Simulation summary

- tetragonal lanthanum orthovanadate (space group I4_1/amd): PBEsol bulk modulus 115 GPa [experiment: LaVO4 (I41/amd): bulk modulus 93 GPa (nanostructure, high-pressure XRD)]
- SrRh2SiGe (space group Cmme): HSE06 density of states within about 0.4 eV of the Fermi energy 0.368 states/eV per atom
- SrRhZn, (100)-oriented slab, about 9 Å thick, orientation given in the ordered crystal's axes, with copper in place of the outermost rhodium: rVV10 theoretical band gap 0.0 eV
- GaAl4PSb4 (space group Imm2), (100) surface, 8.5 Å film: r2SCAN+SOC (remark: doubtful: it includes the strain energy of another functional's geometry) γ_surf 0.6 J m-2